First-principles data

When Zr<sub>2</sub>HgGe<sub>2</sub>Te<sub>2</sub> [I4/mmm, #139] is calculated with r²SCAN, the formation energy is -0.75 eV per atom.

We ran r²SCAN+rVV10 on Zn<sub>2</sub>Al<sub>2</sub>S<sub>5</sub> [P3m1, #156] and found that its formation energy is -1.04 eV per atom.

When BaTa<sub>2</sub>O<sub>6</sub> [C2/m, #12] is calculated with r²SCAN, the formation energy is -3.22 eV per atom.

When Sc<sub>2</sub>CrRh<sub>5</sub>B<sub>2</sub> [P4/mbm, #127] is calculated with PBE, the formation energy is -0.69 eV per atom.

When MnCrTe<sub>2</sub> [P-3m1, #164] is calculated with PBE, the formation energy is -0.04 eV per atom.

We ran r²SCAN on SrCuTeF [P4/nmm, #129] and found that its formation energy is -2.12 eV per atom.

When Ta2W5C2 [I4/mmm] is calculated with r²SCAN, the formation energy is -0.25 eV per atom.

We ran r²SCAN+U on RbNaCoO<sub>3</sub> [P2<sub>1</sub>/m, #11] and found that its formation energy is -1.35 eV per atom.

We ran r²SCAN+rVV10 on K<sub>4</sub>CoNiP<sub>4</sub> [C2/m, #12] and found that its formation energy is -0.51 eV per atom.

We ran r²SCAN on LiLa<sub>2</sub>Cd [Fm-3m, #225] and found that its formation energy is -0.16 eV per atom.

When Co4F15 [P1] is calculated with r²SCAN+U, the formation energy is -1.74 eV per atom.

We ran r²SCAN on MgOs2O6 [P21/c] and found that its formation energy is -1.53 eV per atom.

We ran r²SCAN+rVV10 on Mg<sub>5</sub>O<sub>4</sub>F<sub>2</sub> [P-3m1, #164] and found that its formation energy is -3.22 eV per atom.

When Ca4Ag4Al [I4/mmm] is calculated with r²SCAN, the formation energy is -0.29 eV per atom.

We ran r²SCAN on MnFe<sub>3</sub>Rh<sub>4</sub> [Im-3m, #229] and found that its formation energy is -0.31 eV per atom.

Experiment gives Mg2Pt (I4/mcm) a formation enthalpy of -195.6 kJ/mol (powder, 298 K, solution calorimetry in tin). When Mg2Pt [Fddd] is calculated with PBE, the formation energy is -0.69 eV per atom.

When LiAgTe2F10 [C2/c] is calculated with r²SCAN+D4, the formation energy is -2.27 eV per atom.

When BiInO<sub>3</sub> [Pnma, #62] is calculated with r²SCAN+rVV10, the formation energy is -1.60 eV per atom.

We ran r²SCAN on Co<sub>3</sub>NiSi<sub>2</sub> [P2<sub>1</sub>/m, #11] and found that its formation energy is -0.36 eV per atom.

We ran r²SCAN on RhO(OH) [Pmn2<sub>1</sub>, #31] and found that its formation energy is -1.03 eV per atom.

We ran r²SCANh on SrBe<sub>3</sub>O<sub>4</sub> [P-62c, #190] and found that its formation energy is -3.01 eV per atom.

When AlAsO3 [P-31c] is calculated with r²SCAN+D4, the formation energy is -2.33 eV per atom.

When Cu2PdI4 [P-1] (no spin) is calculated with HSE06+D3, the formation energy is -0.25 eV per atom.

As measured, LiOH(H2O) (C2/m) has a formation enthalpy of -1.365 eV/atom (298 K). We ran r²SCAN+D4 on LiOH·H2O [Cm] and found that its formation energy is -1.26 eV per atom.